First-principles data

Compound; Space group; Case; Functional; Remark; Result; experimental value
TiNi2SiGe; P4/mmm; 2 + 2 superlattice; DFT (r2SCAN); -; "density ρ 6.641 g/cm3; mean NN distance 2.364 Å; unit cell dimension a 3.632 Å; c 10.08 Å; mean separation ⟨d⟩ between silicon and its 5 closest neighbors 2.236 Å; mean separation ⟨d⟩ between germanium and its 5 closest neighbors 2.325 Å"; -
ZnO; -; -; hybrid DFT (HSE06); -; "C44 42.86 GPa; Poisson's ratio (Voigt–Reuss–Hill average) 0.354; longitudinal acoustic velocity (polycrystalline average) 6.052 km s⁻¹; transverse wave speed cT in a polycrystalline solid 2.879 km s⁻¹; Debye temperature ΘD from the average sound velocity 421.8 K"; C44 = 44.1 GPa (zincite, single crystal, 298 K), Poisson's ratio = 0.353 (wurtzite, single crystal, 298 K, Hill average from single-crystal constants, ultrasonic pulse), longitudinal speed of sound = 5.96 km/s (Voigt-Reuss-Hill average of measured elastic constants), transverse speed of sound = 2.833 km/s (wurtzite, single crystal, 293 K, Hill average from single-crystal constants, ultrasonic pulse), Debye temperature = 416 K (wurtzite, extrapolated to 0 K)
Ca2Pd4SnGeSi2; P4mm; 1 + 1 superlattice; DFT-PBEsol; -; D(E) averaged from about 0.4 eV below to about 0.4 eV above EF 0.506 states/eV per atom; -
Hf3Zr3Ge2N; P31m; 1 + 1 superlattice; HLE17; -; D(E) averaged from about 0.4 eV below to about 0.4 eV above EF 0.834 states/eV per atom; -
Mg2ZnAs2; P3m1; -; WC; -; median ħω of optical transitions 3.307 eV; -
orthorhombic HfZrAl; Amm2; 1/1 SL; hybrid DFT (HSE06); -; calculated electronic band gap 0.00 eV; -
cubic Ta₆RhSb; Pm3̄; 1/1 SL; DFT (r2SCAN); -; calculated electronic band gap 0.00 eV; -
tetragonal MoWCoNi; P4/mmm; 2/2 SL; hybrid DFT (HSE06); doubtful: it includes the strain energy of another functional's geometry; ΔHf 0.15 eV atom⁻¹; -